DFT results

L10 FeNi (P4/mmm), at 5 GPa; DFT-PBEsol; DOS near E_F (about ±0.2 eV) 0.618 states/eV per atom; mean carrier speed at the Fermi energy 4.805 10⁵ m/s; spin polarization near E_F -45.50 %; highest spin moment of any atom 2.636 μB [experimental value: Fe0.5Ni0.5 (alloy, Fm-3m) at ambient pressure: ordered moment 2.6 μB (for Fe, neutron diffraction and magnetometry)]
copper zinc germanium selenide (I-4), biaxially strained by -0.75% in the (001) plane; DFT-PBEsol; length of lattice vector a 5.530 Å; c-axis length 11.18 Å; density ρ 5.644 g/cm³; ⟨d_NN⟩ 2.388 Å; shortest Se–X distance (X in the first shell) 2.372 Å; first-shell Se bond distance (max.) 2.434 Å [experimental value: unstrained Cu2ZnGeSe4 (tetragonal): density 5.5 g/cm³; unstrained Cu2ZnGeSe4 (I-4): a = 5.61 Å (X-ray diffraction)]
Y4MnO7 (yttrium manganese oxide) (C2/m); PBE+U; V/N 13.7 Å³/atom
W2SSe3, sheet, +1.6% uniaxial strain in its plane, at right angles to a shortest lattice vector; DFT-PBEsol (remark: doubtful); ionisation energy 5.45 eV